{"formula": "zinc-blende AlAs", "sg": "F-43m", "case": "at 1 GPa", "experiment": "AlAs (F-43m) at ambient pressure: band gap = 2.16 eV", "xc": "GW (G0W0@PBEsol)", "theoretical electronic band gap [eV]": 1.96}
{"formula": "hexagonal Au1 Ge1 Sc1", "sg": "P6₃mc, hexagonal", "case": "(0001) in-plane biaxial strain of -4.5%, no out-of-plane cell relaxation", "xc": "r2SCAN meta-GGA", "theoretical electronic band gap [eV]": 0.00}
{"formula": "O3-NaTiO₂", "xc": "DFT (PBEsol)", "volume per atom [A^3/atom]": 10.4}
{"formula": "cubic nickel disilicide (NiSi₂)", "sg": "Fm3̄m, cubic", "case": "[001] axis strained uniaxially by -2.25%", "xc": "DFT (PBE)", "theoretical electronic band gap [eV]": 0.00}
{"formula": "tetragonal Co1 Sc2", "sg": "I4/mcm, tetragonal", "case": "keeping the Ta₂Co lattice", "xc": "DFT (PBE)", "density of electronic states g(E) within roughly 0.2 eV on either side of the Fermi level [states/eV per atom]": 1.204}
{"formula": "C", "sg": "Fd-3m", "case": "at 4 GPa", "experiment": "C (cubic, Fd-3m) at ambient pressure: transverse speed of sound = 12.31 km/s (298 K, quasi-isotropic); C (diamond, Fd-3m) at ambient pressure: longitudinal speed of sound = 18000 m/s (average value), Debye temperature = 2230 K (limit as T approaches 0 K)", "xc": "PET-OMAD-S (machine-learned potential)", "aggregate compressional wave velocity VP [km s⁻¹]": 17.33, "shear sound speed (polycrystalline) [km s⁻¹]": 11.54, "Debye temperature from elastic constants [K]": 2121}
{"formula": "orthorhombic Cd2 Hg1 S3", "sg": "Imm2, orthorhombic", "xc": "DFT (PBEsol)", "remark": "without LO-TO splitting", "maximum zone-center phonon frequency (no LO-TO splitting) [cm-1]": 291}
{"formula": "SrWS4", "sg": "I41/a", "xc": "PET-OMAD-S (machine-learned potential)", "second-order elastic constant C44 [GPa]": 15.13, "polycrystalline Poisson's ratio ν (Hill average)": 0.344, "aggregate compressional wave velocity VP [km s⁻¹]": 3.524, "shear sound speed (polycrystalline) [km s⁻¹]": 1.719, "Debye temperature from elastic constants [K]": 196.5}
{"formula": "tetragonal silver gallium telluride (AgGaTe₂)", "sg": "I4̄2d, tetragonal", "experiment": "band gap = 1.32 eV (chalcopyrite, 300 K)", "xc": "DFT (PBEsol)", "theoretical electronic band gap [eV]": 0.27}
{"formula": "HgBr2", "sg": "R-3m", "experiment": "HgBr2 (Cmc21): volume = 32.73 Å³/atom (diffraction)", "xc": "PET-OMAD-S+D3(BJ) (machine-learned potential)", "volume per atom [A^3/atom]": 27.3}
{"formula": "trigonal Ga1 H1 Si1 Sr1", "sg": "P3m1, trigonal", "xc": "DFT (PBEsol)", "theoretical electronic band gap [eV]": 0.27}
{"formula": "rhombohedral ordered Cd₀.₅Zn₀.₅Se", "sg": "R3m, rhombohedral", "xc": "optB88-vdW", "volume per atom [A^3/atom]": 26.8}
{"formula": "tetragonal Ta1 W3", "sg": "P4₂/mmc, tetragonal", "xc": "r2SCAN meta-GGA", "ΔHf [eV atom⁻¹]": 0.07}
{"formula": "orthorhombic Cu2 O3 Si1", "sg": "Cmc2₁, orthorhombic", "xc": "DFT (PBE)", "volume per atom [A^3/atom]": 12.6}
{"formula": "tetragonal C4 Hf1 Ta3", "sg": "P4/mmm, tetragonal", "case": "keeping the HfZr₃C₄ lattice", "xc": "DFT (PBE)", "density of electronic states g(E) within roughly 0.2 eV on either side of the Fermi level [states/eV per atom]": 0.344}
{"formula": "tetragonal B2 N1 P1", "sg": "P4̄m2, tetragonal", "xc": "GW (G0W0@PBE)", "theoretical min. direct gap [eV]": 2.223}
{"formula": "B2 YCu", "experiment": "C44 = 31.9 GPa, Poisson's ratio = 0.3 (from measured elastic constants)", "xc": "DFT (PBEsol)", "second-order elastic constant C44 [GPa]": 40.15, "directionally averaged bare plasma frequency [eV]": 5.219, "ρ0λ averaged over transport directions [10⁻¹⁶ Ω m²]": 11.19, "polycrystalline Poisson's ratio ν (Hill average)": 0.290, "aggregate compressional wave velocity VP [km s⁻¹]": 4.526, "shear sound speed (polycrystalline) [km s⁻¹]": 2.460}
{"formula": "cubic Ca4 O1 S3", "sg": "Pm3̄m, cubic", "xc": "PET-OMAD-S (machine-learned potential)", "Debye temperature from elastic constants [K]": 490.1}
{"formula": "rhombohedral ordered YSc₀.₅Al₀.₅N₂", "sg": "R3̄m, rhombohedral", "xc": "DFT (PBEsol)", "theoretical density [g/cc]": 5.285, "mean nearest-neighbour distance [Å]": 2.258, "unit-cell parameter a [Å]": 3.252, "lattice parameter c [Å]": 31.48, "mean bond length between the Al site and its 6 nearest neighbours [Å]": 2.180}
{"formula": "zinc-blende indium arsenide", "case": "under an applied pressure of 1.5 GPa", "experiment": "InAs (F-43m) at ambient pressure: longitudinal speed of sound = 4.35 km/s, transverse speed of sound = 2.35 km/s; InAs (sphalerite, F-43m) at ambient pressure: Debye temperature = 249 K (0 K)", "xc": "DFT (PBEsol)", "aggregate compressional wave velocity VP [km s⁻¹]": 4.146, "shear sound speed (polycrystalline) [km s⁻¹]": 2.150, "Debye temperature from elastic constants [K]": 237.4}
{"formula": "alpha-calcium fluoride", "experiment": "volume = 13.59 Å³/atom (298 K, diffraction)", "xc": "DFT-LDA", "volume per atom [A^3/atom]": 12.6}
{"formula": "CuInTe2", "sg": "I-42d", "case": "at 6 GPa", "xc": "DFT (PBEsol)", "change in cell volume [%]": -8.949}
{"formula": "cubic ordered K₀.₂₅Na₀.₇₅F", "sg": "Pm3̄m, cubic", "xc": "DFT (PBE)", "shear sound speed (polycrystalline) [km s⁻¹]": 3.073, "Debye temperature from elastic constants [K]": 410.2}
{"formula": "Zr2AlN", "sg": "P63/mmc", "xc": "r2SCAN meta-GGA", "phonon-limited basal-plane resistivity at 300 K [μΩ-cm]": 22.65, "e-ph resistivity at 300 K (I ∥ c) [μΩ-cm]": 30.46, "electron-phonon coupling strength λ": 0.392, "mean free path of electrons at 300 K [nm]": 6.985}